First-principles data

ordered W0.5Mo0.5O3 (P21), +1.5% uniaxial strain along [010]
functional: PBE0@PBE
calculated E_g^dir: 3.634 eV

O3PbZr (Pm-3m), at 5 GPa
functional: HSE06@PBE
calculated E_g^dir: 3.485 eV

zinc-blende TiC (F-43m)
functional: DFT (PBEsol)
calculated E_g^dir: 0.353 eV

ZrS2 (Pca21)
functional: HSE06@PBE
calculated E_g^dir: 2.201 eV

Sb2AsPO10 (C2), -1.5% uniaxial strain along [001]
functional: HSE06@PBE
calculated E_g^dir: 3.971 eV

BiI2SbSe2 (Pmn21), -2.25% biaxial strain in the (010) plane, other dimensions held
functional: PBE+D3
calculated E_g^dir: 1.390 eV

S2W, two-dimensional (2D) nanosheet, +1.2% biaxial strain in its plane
functional: DFT (PBEsol)
calculated E_g^dir: 1.775 eV

SSeTi (P-3m1), on the lattice of HfSSe
functional: hybrid DFT (HSE06)
calculated E_g^dir: 0.386 eV

MgNaSb (P4/nmm)
functional: GW (G0W0@PBE)
calculated E_g^dir: 1.862 eV

AlN4Sc2Y (C2)
functional: DFT (PBEsol)
calculated E_g^dir: 0.263 eV

clinopyroxene GeMgO3 (C2/c), +3.6% uniaxial strain along [001]
functional: DFT (LDA)
calculated E_g^dir: 2.504 eV
lab value: unstrained GeMgO3 (Pbca): optical gap = 5.68 eV (polycrystal, 295 K, diffuse reflectance)

A-La2O3, +2% uniaxial strain along [11-20]
functional: HSE06@PBE
calculated E_g^dir: 5.791 eV
lab value: La2O3 (C-form, Ia-3): optical gap = 5.6 eV (film, onset of strong absorption, UV absorption edge)

α-Ca2O4Si (P-3m1)
functional: DFT (PBEsol)
calculated E_g^dir: 4.208 eV

bixbyite In2O3 (Ia-3)
functional: HSE06@PBE
calculated E_g^dir: 2.505 eV
lab value: band gap = 2.6 eV

rock-salt ClLi, +0.8% uniaxial strain along [001]
functional: GW (G0W0@PBE)
calculated E_g^dir: 9.033 eV
lab value: unstrained ClLi (Fm-3m): band gap = 9.4 eV

ordered Sn0.5Si0.5O2 (Cmmm), +1% biaxial strain in the (001) plane, other dimensions held
functional: GW (G0W0@PBE)
calculated E_g^dir: 3.832 eV

tetragonal CsI3Pb, -4.5% biaxial strain in the (001) plane
functional: B3LYP
calculated E_g^dir: 2.029 eV

beta-quartz O2Si
functional: B3LYP
calculated E_g^dir: 7.956 eV
lab value: O2Si (P42/mnm): optical gap = 8.75 eV (single crystal, 290 K, optical absorption threshold)

HgMg2SeTe2 (P3m1), -1.2% biaxial strain in the (0001) plane
functional: DFT (PBEsol)
calculated E_g^dir: 0.371 eV

As6SSe4Te4, two-dimensional (2D) nanosheet
functional: PBEsol0
calculated E_g^dir: 2.118 eV

ordered Zr0.5Hf0.5Se2 (P-4m2)
functional: GW (G0W0@PBEsol)
calculated E_g^dir: 0.763 eV

ordered SnS0.5Se0.5, two-dimensional (2D) nanosheet, on the lattice of Ge2SSe
functional: PBE0@PBE
calculated E_g^dir: 2.460 eV

ZrSn3S8 (R-3m), +1.5% biaxial strain in the (0001) plane
functional: DFT (r2SCAN)
calculated E_g^dir: 1.126 eV

MgGeN2 (R-3m)
functional: GW (G0W0@PBE)
calculated E_g^dir: 3.864 eV
lab value: MgGeN2 (Pna21): band gap = 4.28 eV (film, optical transmittance)